First-principles data

In experiments on C10H4N2S2 (P21/c), the volume is 12.86 Å³/atom (293 K, diffraction). r2SCAN+D3(BJ) gives C$_{10}$H$_{4}$N$_{2}$S$_{2}$ (space group P2$_{1}$/c) an atomic volume of 12.2 A^3/atom. PBEsol predicts that Cu$_{3}$Fe$_{2}$Co (space group Pm) (at a pressure of 6 GPa) has an atomic volume of 10.9 A^3/atom. Experimentally, unstrained CaMoO4 (tetragonal scheelite, I41/a) has a band gap of 4.5 eV (single crystal, optical absorption). HSE06@PBE gives powellite (CaMoO$_{4}$) (+2% biaxial strain in (001), no Poisson relaxation) a calculated minimum direct band gap of 5.244 eV. PBEsol gives CdMoN$_{2}$ (space group P6$_{3}$mc) an atomic volume of 11.8 A^3/atom. optB88-vdW gives WNi$_{4}$Ag$_{3}$ (space group I4/mmm) a near-Fermi-level density of states (DOS, window half-width ≈ 0.2 eV) of 0.692 states/eV per atom. HSE06+BSE predicts that C$_{7}$H$_{6}$FN$_{3}$O$_{4}$S$_{2}$ (space group P1) (+2.4% biaxial strain in (001), no Poisson relaxation) has an electron–hole binding energy of the lowest direct excitonic state of 1.794 eV, a first bright exciton energy E$_{X}$ of 3.172 eV and a real part of the complex refractive index at 589 nm with excitonic effects of 1.840. SOGGA gives Hf$_{2}$TiTe$_{6}$ (space group C2/m) (-1% equibiaxial strain in (100)) a near-Fermi-level density of states (DOS, window half-width ≈ 0.2 eV) of 0.353 states/eV per atom. rVV10 gives CH$_{3}$GeNO (space group Pnma) (at a pressure of 4 GPa) (remark: doubtful) a direction-averaged hole mass m$_{h}$ (harmonic mean) of 2.307 m₀. r2SCAN gives SiSn (space group P6$_{3}$mc) an onset energy of strong light absorption (abs. coeff. 10/μm) of 1.955 eV, a reflectivity at 589 nm of 44.25 %, a n(589 nm) of 4.835, an optical extinction coefficient at a wavelength of 589 nm of 0.802, a n(193 nm) of 0.781 and an optical extinction coefficient at a wavelength of 193 nm of 2.406. PBEsol gives stannite-type Cu$_{2}$ZnSiTe$_{4}$ an atomic volume of 26.1 A^3/atom. rSCAN predicts that ZrGe$_{2}$ (space group P6$_{2}$22) has a near-Fermi-level density of states (DOS, window half-width ≈ 0.2 eV) of 0.378 states/eV per atom. GAM gives Co$_{7}$Ga$_{3}$ (space group C2/m) a near-Fermi-level density of states (DOS, window half-width ≈ 0.2 eV) of 0.988 states/eV per atom, a spin polarization near the Fermi level of -60.53 % and a largest on-site spin moment of 1.918 μ_B. PET-MAD-S 1.6 (machine-learned potential) predicts that SnPb2Si13 (space group P-42m) (-1.2% biaxial strain in the (001) plane) has an E(ε) − E(0) of 2.471 meV per atom and a mean in-plane normal stress in the tension-positive convention of -1.444 GPa. PET-MAD-S 1.6 (machine-learned potential) gives ScB4N5 (space group Imm2) a Voigt–Reuss–Hill shear modulus of 160.4 GPa, a VRH Young's modulus of 402.9 GPa, a ν$_{H}$ of 0.256, a longitudinal acoustic velocity (polycrystalline average) of 11.54 km s⁻¹, a speed of sound (shear waves, polycrystal) of 6.608 km s⁻¹ and a θ$_{D}$ from elastic constants of 1134 K. r2SCAN predicts that MgZn$_{3}$W$_{4}$Se$_{16}$ (space group C2) (remark: doubtful: the gap is so narrow that the bands may be crossed or inverted) has a calculated VBM–CBM gap of 0.03 eV. When unstrained V3Au (Pm-3m) is measured, the volume is 15.57 Å³/atom (diffraction). PBEsol predicts that A15 V$_{3}$Au (uniaxial strain ε = -1% along [001]) has an atomic volume of 13.8 A^3/atom. HSE06 gives La$_{3}$TiAl$_{2}$O$_{9}$ (space group P$\bar{3}$m1) (at a pressure of 3 GPa) a largest on-site spin moment of 0.814 μ_B. SevenNet-0 (machine-learned potential) gives La$_{4}$In$_{5}$Se$_{13}$ (space group Pbam) an E$_{form}$ of -1.21 eV/atom. r2SCAN gives BaMg5Ga2 (space group Immm) a near-Fermi-level density of states (DOS, window half-width ≈ 0.2 eV) of 0.383 states/eV per atom. SevenNet-0 (machine-learned potential) gives Fe3GeO4 (space group I-42m) (remark: not the ground state) a frequency of the lowest Γ-point optical mode (negative values denote imaginary frequencies) of 34.47 cm^-1. PET-OMAD-S (machine-learned potential) gives SiO$_{2}$ (space group Ia$\bar{3}$d) (-0.75% equibiaxial strain in (111)) an E(ε) − E(0) of 0.658 meV per atom and a mean in-plane normal stress in the tension-positive convention of -0.762 GPa. optB88-vdW gives Rh$_{4}$Zn$_{3}$Bi (space group I4/mmm) (remark: doubtful: it includes the strain energy of another functional's geometry) an E$_{form}$ of -0.16 eV/atom. HSE06 gives RbAsI$_{4}$O$_{12}$ (space group C2) a crystallographic density D$_{x}$ of 4.425 g/cm3, a mean distance to the closest neighbouring atom of 1.852 angstrom, a cell parameter a of 13.26 angstrom, a b-axis length of 5.721 angstrom, a unit-cell parameter c of 9.000 angstrom and an interaxial angle β in the conventional cell of 109.0 deg. PBEsol gives Ba$_{2}$PH (space group P4/nmm) a second-order elastic constant C$_{13}$ of 16.91 GPa, a second-order elastic constant C$_{33}$ of 97.85 GPa, a second-order elastic constant C$_{44}$ of 10.36 GPa and a ν$_{H}$ of 0.326.